Q: What does DFT (r2SCAN) give for corundum-type titanium(III) oxide?
A: The theoretical density is 4.63 g/cm3, the energy above the convex hull of competing phases is -22 meV atom⁻¹, the cohesive energy per atom is 6.74 eV atom⁻¹ and the density of states at the Fermi level is 0.21 per eV per atom.
Experimentally, it has a density of 4.6 g/cm³ (trigonal) and a cohesive energy of 6.641 eV per atom (heats of formation).

Q: What does DFT (r2SCAN) give for V2Si2O7 [C2/m]?
A: The max. atomic moment is 1.54 Bohr magnetons, the magnetic polarization J is 0.00 T and the min(E_non-FM) − EFM is -3 meV per magnetic atom.

Task: estimate the r²SCAN fit to orders result for CaFe2O4 [Cmcm] (transition: Néel).
Answer: Curie-Weiss temperature from energy mapping -707 K
In experiments on CaFe2O4 (Pnma), the Curie-Weiss temperature is -580 K.

Task: estimate the DFT (r2SCAN) result for Ba3SrBi2O9 [P-3m1].
Answer: weight fraction released as O2 in the first step 1.1 %

Task: estimate the DFT (r2SCAN) result for BaV2H6 [Fd-3m].
Answer: energy above the convex hull of competing phases -6 meV atom⁻¹

Task: estimate the DFT-PBE result for AlB2-type tantalum diboride (spin polarisation off).
Answer: volume per atom 9.2 Å3/atom
In the lab, TaB2 (P6/mmm) shows a volume of 8.93 Å³/atom (diffraction).

Task: estimate the DFT (r2SCAN) result for copper molybdate-III [P-1].
Answer: theoretical density 5.56 g/cm3, energy above the convex hull of competing phases -7 meV atom⁻¹ and cohesive energy per atom 5.13 eV atom⁻¹

Q: What does DFT (r2SCAN) give for Zr5Os4Cu [P4/nmm]?
A: The volume per atom is 17.5 Å3/atom.